First-principles data

Al8CuAg3 in C222, #21, (001) in-plane biaxial strain of -1.6% by EAM (force field) → strain energy Es 1.384 meV per atom, mean biaxial stress (tension positive) -0.687 GPa
MnAgKS2 in I-4m2, #119 by PET-OMat-S (machine-learned potential) (remark: not the ground state) → V/N 23 Å^3/atom
hafnium(IV) selenide, two-dimensional crystal, in-plane εxx = εyy = +0.8% by SevenNet-0+D3(BJ) (machine-learned potential) → lowest Γ-point phonon frequency excluding acoustic modes (imaginary reported as negative) 101.0 cm⁻¹
calcium dihydride in P42/mnm, #136 by PBE+D3(BJ) (remark: doubtful: it includes the strain energy of another functional's geometry) → energy relative to the Pnma phase 159.8 meV per atom
NiCoO4, two-dimensional crystal, uniaxial Δa/a0 = +2% at fixed transverse dimensions, with a the shortest lattice vector by WC → magnetic moment per atom 0.2 μB/atom
LaRbS2 in R-3m, #166, -1.6% uniaxial strain parallel to [0001] by DFT (PBEsol) (remark: without LO-TO splitting) → highest phonon wavenumber at q = 0 (without LO–TO splitting) 239 cm⁻¹
lead(II) zirconate in Pm-3m, #221, under 5 GPa by DFT (PBEsol) (remark: doubtful) → mass density 8.327 g/cm3 [experiment: PbZrO3 (cubic perovskite, Pm-3m) at ambient pressure: density 7.9826 g/cm³ (520 K, X-ray density from lattice constant)]
WTi3Ge3Si5 in P2, #3 by PET-OMAD-S (machine-learned potential) → Hill shear modulus 107.3 GPa, Hill-averaged Young's modulus 259.4 GPa, Poisson's ratio (Hill) 0.208, polycrystalline longitudinal sound velocity 6.613 km/s, polycrystalline transverse sound velocity 4.015 km/s, elastic-constant Debye temperature TD 544.8 K
MoWO6, two-dimensional crystal by hybrid DFT (HSE06) → calculated smallest valence-to-conduction band gap at the same k-point 1.885 eV
ZnMnSSe in R3m by PET-OMat-S (machine-learned potential) → stiffness matrix element C44 22.65 GPa, frequency of the highest optical mode at Γ in the computed cell 233.9 cm⁻¹, Poisson's ratio (Hill) 0.337, polycrystalline longitudinal sound velocity 4.426 km/s, polycrystalline transverse sound velocity 2.194 km/s, elastic-constant Debye temperature TD 277.8 K
rock-salt lead monosulfide by DFT-LDA → bulk modulus B0 67 GPa [experiment: bulk modulus 62 GPa (298 K, adiabatic)]
RuTiSr2O6 in P4/mmm, #123, in the Ba2TiRuO6 lattice by MACE-MPA-0 (machine-learned potential) (remark: without LO-TO splitting) → highest phonon wavenumber at q = 0 (without LO–TO splitting) 570 cm⁻¹
In2ClBr in R-3m, #166 by DFT (PBEsol) → bulk modulus B0 22 GPa
hexagonal lanthanum sesquioxide, -1% uniaxial strain parallel to [0001] by DFT (r2SCAN) → calculated smallest valence-to-conduction band gap at the same k-point 4.395 eV [experiment: La2O3 (C-form, Ia-3): optical gap 5.6 eV (film, onset of strong absorption, UV absorption edge)]
Ti2HfSiO8 in C2/m, #12, (001) in-plane biaxial strain of +1% by DFT (PBE) → lattice constant a 9.151 Å, lattice parameter b 6.046 Å, lattice constant c 4.569 Å, mass density 5.654 g/cm3, mean nearest-neighbor separation 1.888 Å, shortest Si nearest-neighbour distance 1.798 Å
silicon(IV) oxide in P6222, #180, (0001) in-plane biaxial strain of -2.4% by DFT (PBEsol) → mean biaxial stress (tension positive) -3.361 GPa
B8N7Sb in Fmm2 by rev-vdW-DF2 → calculated smallest valence-to-conduction band gap at the same k-point 1.314 eV
alpha-germanium(II) telluride by HSE06@PBE → calculated E_gap 0.6 eV [experiment: optical gap 0.8 eV (crystalline, approximate absorption edge, probably Burstein-shifted above the true gap)]
InSrGe in Pnma, #62 by DFT (r2SCAN) → near-Fermi-level density of states (DOS, window half-width ≈ 0.4 eV) 0.302 states/eV per atom
cubic barium metatitanate, (001) in-plane biaxial strain of +0.75% by DFT (PBEsol) → V/N 13 Å^3/atom [experiment: unstrained BaTiO3 (Pm-3m): volume 12.86 Å³/atom (diffraction)]
Lu4PN3 in Pm-3m, #221 by PET-MAD-S 1.6 (machine-learned potential) → V/N 15 Å^3/atom
Ga3InP4 in P3m1, #156 by DFT (r2SCAN) → V/N 22 Å^3/atom
Re3O4 in R-3m, #166, under 9 GPa by DFT (PBEsol) → V/N 10 Å^3/atom
olivine-type lithium iron(II) arsenate by hybrid DFT (HSE06) → magnetic moment per atom 0.6 μB/atom